Simulation summary

Calculations on Cs2NaCrCl6 (space group Fm-3m) with r2SCAN+rVV10 yield a largest atomic magnetic moment of 2.70 Bohr magnetons, a saturation magnetisation μ_0M_s of 0.00 T and an energy of the lowest non-ferromagnetic order relative to the ferromagnetic state of -1 meV per magnetic atom.
Calculations on NiCsO2 (space group C2/c) with r2SCAN (remark: the magnetic order is undecided) yield a largest atomic magnetic moment of 0.66 Bohr magnetons, a saturation magnetisation μ_0M_s of 0.13 T and an energy of the lowest non-ferromagnetic order relative to the ferromagnetic state of 0.0 meV per magnetic atom.
With r2SCAN+U+rVV10, we obtain for TiTlCl3 (space group Cmcm) a largest atomic magnetic moment of 1.47 Bohr magnetons, a saturation magnetisation μ_0M_s of 0.00 T and an energy of the lowest non-ferromagnetic order relative to the ferromagnetic state of -134 meV per magnetic atom.
Calculations on Mn5Si3 (space group P63/mcm) with PBEsol yield a largest atomic magnetic moment of 1.45 Bohr magnetons, a saturation magnetisation μ_0M_s of 0.04 T, an absolute spin polarisation at the Fermi level of 13 % and an energy of the lowest non-ferromagnetic order relative to the ferromagnetic state of -10 meV per magnetic atom. Experimentally, it has an ordered moment of 2.3 μB (for Mn, the largest of the sites' moments).
With r2SCAN+U, we obtain for Mn3Ba4O10 (space group Cmce) a largest atomic magnetic moment of 2.55 Bohr magnetons, a saturation magnetisation μ_0M_s of 0.00 T and an energy of the lowest non-ferromagnetic order relative to the ferromagnetic state of -20 meV per magnetic atom. In the lab, it shows an ordered moment of 2.23 μB (orthorhombic, zigzag chains of face-sharing trimers, powder, for Mn, neutron diffraction).
With r2SCAN, we obtain for VCrH4 (space group I41/amd) a largest atomic magnetic moment of 2.20 Bohr magnetons, a saturation magnetisation μ_0M_s of 0.00 T and an absolute spin polarisation at the Fermi level of 0.0 %.
Calculations on YbPt3 (space group Pm-3m) with PBE yield a largest atomic magnetic moment of 0.51 Bohr magnetons, a saturation magnetisation μ_0M_s of 0.11 T, an absolute spin polarisation at the Fermi level of 65 % and an energy of the lowest non-ferromagnetic order relative to the ferromagnetic state of 3 meV per magnetic atom.
Calculations on CoKO2 (space group Cmcm) with r2SCAN+rVV10 yield a largest atomic magnetic moment of 1.57 Bohr magnetons, a saturation magnetisation μ_0M_s of 0.00 T and an energy of the lowest non-ferromagnetic order relative to the ferromagnetic state of -112 meV per magnetic atom.